First-principles data

optPBE-vdW gives MoTaAs2 (Imm2, #44) an average volume per atom of 17.3 Å³ per atom. PBEsol gives Mg5CaAs4 (P-3m1, #164) an average volume per atom of 21.9 Å³ per atom. PET-OMAD-S+D3(BJ) (machine-learned potential) predicts that Mg3STe2 (P-3m1, #164) has an average volume per atom of 21.8 Å³ per atom. GFN1-xTB (tight binding) predicts that B3PN2 (Cmcm) has an average volume per atom of 10.8 Å³ per atom. In experiments on VScO4 (I41/amd), the volume is 11.72 Å³/atom (diffraction). HSE06 predicts that zircon VScO4 has an average volume per atom of 11.7 Å³ per atom. SevenNet-l3i5 (machine-learned potential) gives NaMgCuF6 (P312) an average volume per atom of 12.8 Å³ per atom. r2SCAN gives TiSi6C7 (R3m, #160) an average volume per atom of 10.7 Å³ per atom. HSE06 predicts that Ga2MgO4 (Cmcm, #63) has an average volume per atom of 9.4 Å³ per atom. PBEsol predicts that Lu2Zr2O7 (C2/m) has an average volume per atom of 15.6 Å³ per atom. PBEsol gives AgGaGeSe4 (I-4) (+1.2% uniaxial strain along [100]) an average volume per atom of 24.5 Å³ per atom. r2SCAN predicts that CdSiS3 (R-3, #148) has an average volume per atom of 19.0 Å³ per atom. r2SCAN gives Bi2SnIn2 (C2/m, #12) (-0.5% biaxial strain in the (100) plane) an average volume per atom of 29.6 Å³ per atom. r2SCAN gives Hg2Zn4Se4TeS (Cm, #8) an average volume per atom of 25.2 Å³ per atom. Experiment gives AlAgSe2 (I-42d) a volume of 23.83 Å³/atom (diffraction). PET-OMAD-S (machine-learned potential) predicts that AlAgSe2 (P4_2/m, #84) has an average volume per atom of 27.9 Å³ per atom. PBEsol predicts that Nb2Ta3VC6 (P3m1, #156) has an average volume per atom of 10.6 Å³ per atom. r2SCAN predicts that Ba2InO3Br (P4/nmm) has an average volume per atom of 20.2 Å³ per atom.